When α-cristobalite-like CO2 (space group P41212) is calculated with MACE-MPA-0 (machine-learned potential), the atomic volume is 8.0 Å^3/atom. Experimentally, CO2 (Pa-3) has a volume of 14.82 Å³/atom (150 K, diffraction).
We ran Tersoff (force field) on Ge7 Si3 (space group R3m) ((10$\bar{1}$0) in-plane biaxial strain of -1.6%) and found that its atomic volume is 21.3 Å^3/atom.
We ran PBE+D3(BJ) on Al1 B1 N1 Sb1 (space group P$\bar{6}$m2) and found that its atomic volume is 16.0 Å^3/atom.
When F1 H3 Na4 (space group Pm$\bar{3}$m) is calculated with rev-vdW-DF2, the atomic volume is 13.7 Å^3/atom.
When Hf3Ti5Si8 (space group Pmm2) (at 5 GPa) is calculated with SevenNet-0 (machine-learned potential) (remark: doubtful: it relaxed to a cell whose proportions differ from the given one's by over 8%), the atomic volume is 15.1 Å^3/atom.
When Mo1 Re1 S8 W2 (space group Imm2) (uniaxial [100] strain of -1.2%) is calculated with PBE+D3(BJ), the atomic volume is 17.2 Å^3/atom.
When Hf1 O5 W1 (space group I4mm) (1.5 GPa) is calculated with MACE-MPA-0 (machine-learned potential), the atomic volume is 19.7 Å^3/atom.
When C3 Cr2 Nb2 (space group I4/mmm) is calculated with PET-OMat-S (machine-learned potential), the atomic volume is 11.2 Å^3/atom.
When Ge1 Si1 (space group P6$_{3}$/mmc) is calculated with PBE, the atomic volume is 18.4 Å^3/atom.
We ran PBE on Cr2 Nb1 Si6 (space group C222) and found that its atomic volume is 13.0 Å^3/atom.
We ran PET-OMat-S (machine-learned potential) on Ga1 In3 P4 (space group P$\bar{4}$3m) (uniaxial [110] strain of -1.2%) and found that its atomic volume is 24.8 Å^3/atom.
When Ga1 N2 Sc1 (space group P4/mmm) is calculated with LDA, the atomic volume is 10.2 Å^3/atom.
We ran r2SCAN on Ba1 Mg1 O6 Ti2 (space group R3m) and found that its atomic volume is 12.5 Å^3/atom.
We ran PBEsol on Nb1 O4 Ti1 (space group P$\bar{4}$m2) (3 GPa) and found that its atomic volume is 9.9 Å^3/atom.
When HfTiSi4 (space group Amm2) (-0.75% uniaxial strain along [100]) is calculated with PET-OMat-S (machine-learned potential), the atomic volume is 15.4 Å^3/atom.
When Ba1 Ca1 O6 Ti2 (space group Fm$\bar{3}$m) ((001) in-plane biaxial strain of +1.2%) is calculated with rigid-ion Morse (force field), the atomic volume is 12.3 Å^3/atom.